Calculated properties

Ni3Pt2B2 (C2/c) | DFT (r2SCAN) | calculated Eg 0.00 eV
Pb2YSbO6 (C2/c) | hybrid DFT (HSE06) | calculated Eg 3.95 eV
Zn2WO4(SeO3) (#4) | hybrid DFT (HSE06) | calculated Eg 5.84 eV
TaGeSi (#153) | DFT (r2SCAN) | calculated Eg 0.00 eV [measured: TaGeSi (phase not stated): band gap 0 eV (metallic, no gap)]
Ba5Al6O14 (#36) | DFT (r2SCAN) | calculated Eg 4.47 eV
SrGa2Te4 (#66) | hybrid DFT (HSE06) | calculated Eg 1.18 eV [measured: SrGa2Te4 (I4/mcm): band gap 0.93 eV (powder, 295 K, diffuse reflectance)]
Ag2InBS4 (#82) | DD-r2SCANH with spin-orbit coupling | calculated Eg 2.44 eV
ilmenite cadmium metastannate (#148) | HSE06+D3 | calculated Eg 2.97 eV [measured: band gap 3.07 eV (ilmenite)]
Mg2ZnBN3 (P63/mmc) | DFT (r2SCAN) | calculated Eg 1.27 eV
indium pyrosilicate (#12) | PBE0 | calculated Eg 5.49 eV
O3-type NaCrS2 (R-3m) | DFT (r2SCAN) | calculated Eg 1.76 eV
Ti4InAlN2 (#164) | hybrid DFT (HSE06) | calculated Eg 0.00 eV
Be(OH)2 (P212121) | HSE06+D3 | calculated Eg 7.69 eV
Y6IrO12 (#148) | r2SCANh | calculated Eg 2.00 eV
2H-SiC (P63mc) | hybrid DFT (HSE06) | calculated Eg 3.16 eV [measured: band gap 3.2 eV (2H)]
SrLuCuS3 (#63) | hybrid DFT (HSE06) | calculated Eg 2.27 eV
Ca4ZrN4 (#2) | r2SCAN+rVV10 | calculated Eg 1.60 eV
LuTa7O19 (#188) | r2SCANh | calculated Eg 4.66 eV
Sn3Te4 (#221) | hybrid DFT (HSE06) | calculated Eg 0.00 eV
Ca3Zr2O7 (#36) | G0W0 with spin-orbit coupling | calculated Eg 6.33 eV
BaAu2SnS4 (#23) | hybrid DFT (HSE06) | calculated Eg 1.51 eV
NaCaTiTaO6 (#7) | hybrid DFT (HSE06) | calculated Eg 4.09 eV
CsZnI3 (#36) | hybrid DFT (HSE06) | calculated Eg 4.08 eV
Ca2Sn3O8 (#12) | DD-r2SCANH with spin-orbit coupling | calculated Eg 5.76 eV